Computed values

Within PBEsol, a Sc$_2$PBi(11$\bar{2}$0) slab (P6$_3$/mmc) (9.4 Å film) is found to have a N(E) within ~0.2 eV of E$_F$ of 0.703 states/eV per atom.
Y$_3$AgPd$_2$Si$_2$Ge (Amm2) was studied in PBEsol+DMFT, where its largest screened d-shell local moment in the paramagnetic phase equals 0.035 μB, its maximum instantaneous local moment of a d shell equals 0.768 μB and its mass enhancement m*/m equals 1.012.
Within r2SCAN, the point defect Be$_{Zn}$ in zinc silicate-II (1 in 8) is found to have a substitutional energy of -2.1 eV.
A neutral At vacancy in GeBrAt (P3m1) (27-atom cell) was studied in HSE06 (remark: doubtful), where its total magnetic moment per cell equals 1 μB.
Within PBEsol, Ni substituting for Cu in CuBC4N4 (P-43m) (1 in 4) is found to have a total magnetic moment per cell of 1 μB and a maximum atom-resolved spin moment of 0.899 μB.
When SrTiO3 (Pm-3m) is measured, the volume is 11.91 Å³/atom (diffraction). Within LDA, cubic STO (Pm$\bar{3}$m) is found to have a mean atomic volume of 12 A^3/atom.
Within HSEsol, a MgIr$_4$(110) slab (I4/m) (4.3 Å film) is found to have a work function φ of 4.9 eV.
The (101) surface of CaMnSb2 (P4/nmm) (11.9 Å film) was studied in PBEsol (remark: not the ground state), where its γ$_{surf}$ equals 0.7 J m⁻².
Within PBEsol, a FrK$_2$NbO$_4$(100) slab (I$\bar{4}$2m) (16.2 Å film) (remark: doubtful: the cell isn't fully relaxed) is found to have an electron affinity χ of 2.4 eV.
Within r2SCAN+rVV10, the point defect V$_{Cl}^{0}$ in antarcticite (CaH$_{12}$O$_6$Cl$_2$) (42-atom cell) is found to have a total magnetic moment per cell of 1 μB and a maximum atom-resolved spin moment of 0.027 μB.
The point defect Sr$_{Al}^{0}$ in strontium thioaluminate (SrAl$_2$S$_4$) (Cccm) (28-atom cell) was studied in HSE06 (remark: doubtful), where its total magnetic moment per cell equals 0.000 μB and its maximum atom-resolved spin moment equals 0.000 μB.
a Ta$_5$Cu$_4$Ge$_4$(101) slab (I4/m) (10.3 Å film) was studied in HSE06 (remark: doubtful: it includes the strain energy of another functional's geometry), where its γ$_{surf}$ equals 2.4 J m⁻².